Computed values

- Ca2AuAsO6 (space group C2/m): MACE-MPA-0 (machine-learned potential) mean atomic volume 12.9 Å3/atom
- MoCo3 (space group Pmmn): r2SCAN meta-GGA mean atomic volume 11.4 Å3/atom [observed: MoCo3 (P63/mmc): volume = 11.69 Å³/atom (diffraction)]
- PtPd4Ag3Au (space group Imm2): PET-OMAD-S (machine-learned potential) mean atomic volume 15.4 Å3/atom
- Cd2OSe (space group I-42d): SCAN+rVV10 mean atomic volume 21.4 Å3/atom
- VTeSe4 (space group P-1): r²SCAN+D3(BJ) mean atomic volume 24.4 Å3/atom
- Ag2Zn2TeO6 (space group C2/m): r2SCAN meta-GGA mean atomic volume 13.9 Å3/atom
- MgZrO3 (space group Pnma): rigid-ion Morse (force field) mean atomic volume 11.6 Å3/atom
- fluorite-type CoSi2 (space group Fm-3m): DFT-LDA mean atomic volume 12.2 Å3/atom [observed: volume = 12.87 Å³/atom (diffraction)]
- ZrRh3Ge2 (space group P63/mmc): DFT (PBEsol) mean atomic volume 15.0 Å3/atom
- Y2Zr2N3 (space group C2/m): DFT (PBEsol) mean atomic volume 15.1 Å3/atom
- Hg5SeTe4 (space group I-4): Stillinger-Weber (force field) mean atomic volume 32.5 Å3/atom
- Ru2GeSi (space group Fm-3m): PET-OMat-S (machine-learned potential) mean atomic volume 13.3 Å3/atom
- Ti5TaRu6 (space group Immm): PET-OMat-S (machine-learned potential) mean atomic volume 14.9 Å3/atom
- ZnNbF6 (space group Immm): DFT (PBEsol) mean atomic volume 15.9 Å3/atom
- Sc3Au2Zn4 (space group C2/m): r2SCAN meta-GGA mean atomic volume 17.6 Å3/atom
- ScCoRhSn (space group Pmmm): r2SCAN meta-GGA mean atomic volume 15.9 Å3/atom
- La2Ru2Zn (space group Immm): DFT (PBEsol) mean atomic volume 20.7 Å3/atom
- Co2PtNi3 (space group R-3m): r2SCAN meta-GGA mean atomic volume 11.5 Å3/atom
- half-Heusler ZrPdGe (space group F-43m): DFT (PBEsol) mean atomic volume 18.8 Å3/atom
- Ba2SrAlO (space group P4/mmm): HSE06 hybrid DFT mean atomic volume 31.2 Å3/atom
- NaSO4 (space group P-1): r2SCAN meta-GGA mean atomic volume 12.8 Å3/atom [observed: volume = 12.66 Å³/atom (150 K, diffraction)]
- ZrNbFeCo3 (space group R3m): DFT (PBEsol) mean atomic volume 12.8 Å3/atom
- Ba2CaMoO6 (space group C2/m): DFT (PBEsol) mean atomic volume 14.5 Å3/atom [observed: Ba2CaMoO6 (Fm-3m): volume = 14.71 Å³/atom (diffraction)]
- Zn2Sn2AsP2Sb (space group P1): r2SCAN meta-GGA mean atomic volume 25.3 Å3/atom
- Bi3SbS2Se2Te2 (space group Pm): r²SCAN+D3(BJ) mean atomic volume 30.1 Å3/atom
- WMoS3Te (space group Cm): PET-MAD-S 1.6+D3(BJ) (machine-learned potential) mean atomic volume 19.7 Å3/atom
- Cu4Zn2TiGeS8 (space group Pm): HSE06 hybrid DFT mean atomic volume 19.1 Å3/atom
- NbCoSi (space group Pnma): r2SCAN meta-GGA mean atomic volume 13.2 Å3/atom
- MnS2 (space group P-3m1): rVV10 mean atomic volume 18.0 Å3/atom [observed: MnS2 (Pa-3): volume = 18.76 Å³/atom (diffraction)]
- Cu2W2O7 (space group P-1): PET-MAD-S 1.6 (machine-learned potential) mean atomic volume 12.2 Å3/atom
- Ba5Bi2O2 (space group C2/m): HSE06 hybrid DFT mean atomic volume 35.1 Å3/atom
- Li4SnO4 (space group Cmcm): DFT (PBEsol) mean atomic volume 10.5 Å3/atom